Simulation summary

formula & space group & system & method & remark & result & experiment \\
\hline
Ga3Sb2As & Imm2 & - & PBE+D3(BJ) & - & mean atomic volume 26.8 Å^3/atom & - \\
Ca4BiAs & #107 & - & DFT-PBEsol & - & lattice parameter along the a axis 4.649 angstrom; lattice parameter c 16.30 angstrom; calculated density 4.187 g/cc; nearest-neighbor distance averaged over all atoms 3.071 angstrom; shortest Ca–X distance (X in the first shell) 3.012 angstrom; first-shell Ca bond distance (max.) 3.864 angstrom & - \\
Co2Si & #194 & P = 6 GPa & GFN1-xTB (tight binding) & - & mean atomic volume 10.6 Å^3/atom & Co2Si (Pnma) at ambient pressure: volume = 10.89 Å³/atom (diffraction) \\
AlBAsSb & #160 & - & DFT (LDA) & - & calculated density 5.175 g/cc; nearest-neighbor distance averaged over all atoms 2.220 angstrom; lattice parameter along the a axis 3.255 angstrom; lattice parameter c 24.60 angstrom; average first-shell bond length around the Al site 2.570 angstrom & - \\
Y2InPb5 & I4/mmm & - & DFT-PBE & - & elastic tensor component C33 59.64 GPa; elastic tensor component C44 22.22 GPa; isotropic Poisson ratio (VRH) 0.369; v_L (polycrystal) 2.667 km/s; isotropic aggregate V_S 1.214 km/s; θ_D from elastic constants 133.1 K & - \\
RuGe & #194 & starting model isostructural with NiAs & MACE-MPA-0 (machine-learned potential) & doubtful: it relaxed to a cell whose proportions differ from the given one's by over 8% & energy relative to the P213 phase 84.88 meV atom⁻¹ & - \\
Cu2InGaO4 & P-6m2 & - & r²SCAN+D4 & - & E_f -1.39 eV per atom & - \\
NiBSi9C9 & #156 & - & DFT-PBE & - & mean atomic volume 10.7 Å^3/atom & - \\
SnTe & - & 2D sheet & DFT-PBEsol & - & hole effective mass (harmonic mean over directions) 0.280 m_0 & - \\
BaSnGe3O9 & #188 & biaxially strained by +1.2% in the (10-10) plane & DFT-PBEsol & doubtful & hole effective mass (harmonic mean over directions) 3.284 m_0 & - \\
Ruddlesden–Popper K2NiF4 & - & shear strain of +1.5% between the [100] and [001] directions & PBE+U & - & largest local spin magnetic moment μ_spin 1.792 μ_B & unstrained K2NiF4 (K2NiF4 type, I4/mmm): ordered moment = 2 μB (for Ni) \\
Al3PSb2 & #156 & - & AM05 & doubtful: it includes the strain energy of another functional's geometry & E_f -0.17 eV per atom & - \\
WMoS4 & #187 & biaxially strained by -1.2% in the (0001) plane & GFN1-xTB (tight binding) & doubtful: it relaxed to a cell whose proportions differ from the given one's by over 8% & calculated energy band gap 1.19 eV & unstrained WMoS4 (alloy, P63/mmc): band gap = 1.4 eV (photoluminescence at ambient conditions) \\
TlGaBi2 & P4/mmm & +0.8% uniaxial strain along [100] & DFT-PBEsol & - & lattice parameter c 4.999 angstrom; calculated density 10.36 g/cc; nearest-neighbor distance averaged over all atoms 3.332 angstrom; shortest Bi–X distance (X in the first shell) 3.332 angstrom; first-shell Bi bond distance (max.) 3.449 angstrom; mean transverse strain ε_trans -0.468 % & - \\
BaAlPb & P-6m2 & - & DFT-PBEsol & - & near-Fermi-level density of states (DOS, window half-width ≈ 0.2 eV) 0.544 states/eV per atom; mean magnitude of the group velocity on the Fermi surface 5.353 10⁵ m/s; arithmetic mean of the Voigt and Reuss shear moduli 24.13 GPa; modulus of elasticity (Hill average) 58.93 GPa; elastic tensor component C11 74.83 GPa; elastic tensor component C12 28.33 GPa & - \\
NbWS2Te2 & P3m1 & +1.5% uniaxial strain along [11-20] & PBE+D3(BJ) & - & mean atomic volume 21.5 Å^3/atom & - \\
K3CoV2O8 & #12 & - & PBE+U & - & largest local spin magnetic moment μ_spin 3.100 μ_B & - \\
WMn3Zn4 & #123 & - & DFT-PBEsol & - & E_f 0.22 eV per atom & - \\
SrAl2Si2 & #164 & P = 1.5 GPa & PET-OMAD-S (machine-learned potential) & - & mean atomic volume 21.6 Å^3/atom & - \\
CaF2 & Fm-3m & +1% biaxial strain in the (111) plane, other dimensions held & DFT (LDA) & - & hole effective mass (harmonic mean over directions) 1.832 m_0; E_strain 1.735 meV atom⁻¹; mean in-plane stress σ_∥ (positive = tensile) 2.166 GPa & - \\
Sn2S3Te & #166 & uniaxially strained by -2% along [11-20] & PET-OMAD-S (machine-learned potential) & - & mean atomic volume 24.8 Å^3/atom & - \\
Na4Mg2SeS3 & #42 & uniaxially strained by +3% along [010] & PET-OMat-S (machine-learned potential) & - & mean atomic volume 26.4 Å^3/atom & - \\
NbMo3Se8 & #25 & uniaxially strained by -3% along [001] & r²SCAN+D3(BJ) & - & lattice parameter along the a axis 3.372 angstrom; unit cell dimension b 12.93 angstrom; lattice parameter c 5.620 angstrom; calculated density 6.861 g/cc; nearest-neighbor distance averaged over all atoms 2.519 angstrom; shortest Nb–X distance (X in the first shell) 2.559 angstrom & - \\
YInGaN3 & #12 & P = 12 GPa & MACE-MPA-0 (machine-learned potential) & - & mean atomic volume 11.9 Å^3/atom & - \\
CoCu & #187 & uniaxially strained by +1% along [11-20] & DFT-PBEsol & - & lattice parameter c 4.177 angstrom; calculated density 9.238 g/cc; nearest-neighbor distance averaged over all atoms 2.458 angstrom; shortest Co–X distance (X in the first shell) 2.458 angstrom; first-shell Co bond distance (max.) 2.532 angstrom; mean transverse strain ε_trans -0.327 % & - \\
K5PS4Cl2 & #38 & - & DFT-PBE & - & E_f -1.29 eV per atom & - \\
Mg2Pd3O8 & #186 & - & LDA+U & doubtful & hole effective mass (harmonic mean over directions) 3.958 m_0 & - \\
HfGeO4 & #113 & - & DFT-PBEsol & - & E_f -2.63 eV per atom & - \\
NiO & - & sheet, -2.4% uniaxial strain in its plane, at right angles to a shortest lattice vector & DFT-PBEsol & - & magnetic moment 0.49 Bohr magnetons per atom & - \\
In3GaTeSe3 & P3m1 & - & DFT (LDA) & doubtful: it includes the strain energy of another functional's geometry & E_f -0.42 eV per atom & - \\
Mg5ZnO6 & #12 & biaxially strained by -0.75% in the (010) plane & SevenNet-l3i5 (machine-learned potential) & - & mean atomic volume 9.6 Å^3/atom & - \\
TaMo3Se8 & #44 & +1% equibiaxial strain in (010), other strain components zero & DFT-PBE & doubtful & near-Fermi-level density of states (DOS, window half-width ≈ 0.4 eV) 0.262 states/eV per atom & - \\